Computed values

MgZnSi2As4 (space group I-4)
functional: r2SCAN
average volume per atom: 22 Å³/atom

BeSiAs2 (space group Pna21)
functional: r²SCAN+rVV10
average volume per atom: 19 Å³/atom

Fe(SeO3)F (space group P21/c)
functional: r²SCAN+U
average volume per atom: 13 Å³/atom
expt.: volume = 12.81 Å³/atom (293 K, diffraction)

Ba2AgScO4 (space group P4/mmm)
functional: r2SCAN
average volume per atom: 18 Å³/atom

MnAsSe4 (space group C2/m)
functional: r²SCAN+rVV10
average volume per atom: 22 Å³/atom

TiBe4 (space group I4/mmm)
functional: r2SCAN
average volume per atom: 10 Å³/atom

LaIn4 (space group Imma)
functional: r²SCAN+rVV10
average volume per atom: 26 Å³/atom

ordered Hg0.8Cd0.2Se (space group I-4m2)
functional: PBEsol
average volume per atom: 29 Å³/atom